First-principles data

Within DFT-r2SCAN, CaCdZnSi2 (space group I-4m2) is found to have a heat of formation of -0.22 eV per atom.
Pt5Ge (space group C2/m) was studied in WC (remark: doubtful: it includes the strain energy of another functional's geometry), where its heat of formation equals -0.18 eV per atom.
K$_2$CdTiO$_4$ (space group I$\bar{4}$) was studied in MACE-MPA-0+D3(BJ) (machine-learned potential), where its heat of formation equals -2.23 eV per atom.
Within DFT-HSE06, Ca$_2$MgHgAs$_4$ (space group I$\bar{4}$m2) (remark: doubtful: it includes the strain energy of another functional's geometry) is found to have a heat of formation of -0.70 eV per atom.
V3Al (space group Cmcm) was studied in PET-OMAD-S (machine-learned potential), where its heat of formation equals -0.13 eV per atom.
rhombohedral YLi2RbCl6 (space group R-3, no. 148) was studied in DFT-PBEsol, where its heat of formation equals -2.11 eV per atom.
NiPt (space group Amm2) was studied in DFT-r2SCAN, where its heat of formation equals -0.03 eV per atom. As measured, NiPt (P4/mmm) has a formation enthalpy of -19 kJ/mol (298 K, calorimetry).
calcium disulfide (space group Pna2$_1$) was studied in r2SCAN+D3(BJ), where its heat of formation equals -1.64 eV per atom.
Within DFT-PBEsol, ordered In$_{0.5}$Ga$_{0.5}$Bi (space group Ama2) is found to have a heat of formation of 0.04 eV per atom.
Within PET-OMAD-S (machine-learned potential), Cs3TaSe4 (space group I-42m) is found to have a heat of formation of -1.03 eV per atom.
RuPt2CoGe2 (space group P-6m2) was studied in DFT-PBEsol, where its heat of formation equals -0.17 eV per atom.
Within DFT-PBEsol, Sr$_2$Ca$_2$Sb$_2$Te (space group I4/mmm) is found to have a heat of formation of -0.95 eV per atom.
Within AM05, D019 WCo3 (space group P63/mmc) (remark: doubtful: it includes the strain energy of another functional's geometry) is found to have a heat of formation of -0.12 eV per atom.
Within DFT-r2SCAN, NaCaTlSn (space group F$\bar{4}$3m) is found to have a heat of formation of -0.43 eV per atom.
Na$_2$HgSiSe$_3$Te (space group Cm) was studied in DFT-r2SCAN (remark: doubtful: it includes the strain energy of another functional's geometry), where its heat of formation equals -0.71 eV per atom.
Within rev-vdW-DF2, zirconium diiodide (space group R$\bar{3}$) is found to have a heat of formation of -1.13 eV per atom. Measurements on ZrI2 (phase not stated) find a formation enthalpy of -259.41 kJ/mol (298 K).